Calculations on tetragonal ordered BeSe<sub>0.5</sub>S<sub>0.5</sub> (P-4m2, No. 115) with r2SCAN+rVV10 yield an energy of formation of -1.07 eV/atom.

In the lab, NaMgH3 (Pnma) shows a formation enthalpy of -145 kJ/mol, or -0.301 eV per atom (from hydrogen's equilibrium pressures). With HSE, we obtain for orthorhombic NaMgH<sub>3</sub> (Pnma, No. 62) an energy of formation of -0.25 eV/atom.

With r²SCAN, we obtain for tetragonal Ge<sub>4</sub>SiO<sub>4</sub>Se<sub>6</sub> (I-4, No. 82) an energy of formation of -1.10 eV/atom.

Calculations on monoclinic ordered Rb<sub>0.5</sub>K<sub>0.5</sub>FeSiO<sub>4</sub> (P2<sub>1</sub>, No. 4) with r2SCAN+U+rVV10 yield an energy of formation of -2.41 eV/atom.

Calculations on orthorhombic CuGaS<sub>2</sub> (Pca2<sub>1</sub>, No. 29) with r²SCAN yield an energy of formation of -0.71 eV/atom.

Calculations on trigonal Sc<sub>2</sub>Ge<sub>2</sub>Se<sub>5</sub> (P-3m1, No. 164) with r2SCAN+rVV10 yield an energy of formation of -1.11 eV/atom.

Calculations on hexagonal YTa<sub>7</sub>O<sub>19</sub> (P-6c2, No. 188) with HSE yield an energy of formation of -3.04 eV/atom.

Calculations on rhombohedral La<sub>8</sub>Mg<sub>2</sub>N<sub>9</sub> (R-3m, No. 166) with r²SCAN yield an energy of formation of -1.40 eV/atom.

Calculations on monoclinic ScHf<sub>4</sub>Ir<sub>3</sub>Pt<sub>2</sub>Sn<sub>2</sub>Bi<sub>2</sub>Te (Cm, No. 8) with r²SCAN yield an energy of formation of -0.92 eV/atom.

With HSE06+D3, we obtain for HgZnSeS (R3m) an energy of formation of -0.55 eV/atom.

With r²SCAN, we obtain for Li5BaYCdBiSb3 (P3m1) an energy of formation of -0.86 eV/atom.

Calculations on trigonal ordered Cd<sub>0.5</sub>Zn<sub>0.5</sub>O (P3m1, No. 156) with HSE yield an energy of formation of -1.23 eV/atom.

Calculations on hexagonal LaNiAsO<sub>6</sub> (P-6c2, No. 188) with r²SCAN yield an energy of formation of -2.00 eV/atom.

With r²SCAN, we obtain for monoclinic LiLu<sub>2</sub>AgMg<sub>8</sub>S<sub>12</sub> (Pm, No. 6) an energy of formation of -1.69 eV/atom.

With r²SCAN, we obtain for tetragonal Mo<sub>2</sub>Ge<sub>3</sub> (P-4c2, No. 116) an energy of formation of 0.08 eV/atom.

Calculations on rhombohedral RbTaO<sub>3</sub> (R-3, No. 148) with HSE yield an energy of formation of -2.69 eV/atom.

Calculations on rhombohedral Ni<sub>5</sub>ZnAl<sub>3</sub>Ge (R3m, No. 160) with r²SCAN yield an energy of formation of -0.48 eV/atom.

With r²SCAN, we obtain for Cu3NiPd2O6 (Pmmm) an energy of formation of -0.74 eV/atom.

Calculations on Ag2HgSiTe4 (I-4) with r²SCAN yield an energy of formation of -0.14 eV/atom.

Calculations on triclinic K<sub>5</sub>CuO<sub>4</sub> (P-1, No. 2) with r2SCAN+U yield an energy of formation of -1.21 eV/atom.

With r2SCAN+U, we obtain for rhombohedral YbCuO<sub>2</sub> (R-3m, No. 166) an energy of formation of -2.43 eV/atom.

With r2SCAN+rVV10, we obtain for orthorhombic K<sub>2</sub>CdGeO<sub>4</sub> (Pca2<sub>1</sub>, No. 29) an energy of formation of -1.80 eV/atom.

With r2SCAN+rVV10, we obtain for trigonal SbAsSe<sub>3</sub> (P3m1, No. 156) an energy of formation of -0.17 eV/atom.

With r²SCAN, we obtain for monoclinic V<sub>3</sub>CrCoB<sub>4</sub> (Cm, No. 8) an energy of formation of -0.65 eV/atom.

Calculations on tetragonal PdPtBe<sub>2</sub> (P4/mmm, No. 123) with r²SCAN yield an energy of formation of -0.68 eV/atom.

With r2SCAN+rVV10, we obtain for MgSiN2 (P41212) an energy of formation of -1.39 eV/atom.

Calculations on tetragonal ScCo<sub>2</sub>B<sub>2</sub> (I4/mmm, No. 139) with r²SCAN yield an energy of formation of -0.56 eV/atom.

Calculations on trigonal ordered Mg<sub>0.8</sub>Cd<sub>0.2</sub>S (P3m1, No. 156) with r²SCAN yield an energy of formation of -1.48 eV/atom.

With r2SCAN+D4, we obtain for orthorhombic TiNb (Pnma, No. 62) an energy of formation of 0.05 eV/atom.

Calculations on cubic La<sub>12</sub>Rh<sub>6</sub>Bi (Im-3, No. 204) with r²SCAN yield an energy of formation of -0.69 eV/atom.

With r2SCAN+U+rVV10, we obtain for tetragonal VOF<sub>3</sub> (P-42<sub>1</sub>m, No. 113) an energy of formation of -2.69 eV/atom.

Calculations on monoclinic ordered CdAs<sub>0.5</sub>P<sub>0.5</sub> (P2<sub>1</sub>/c, No. 14) with r2SCAN+rVV10 yield an energy of formation of -0.14 eV/atom.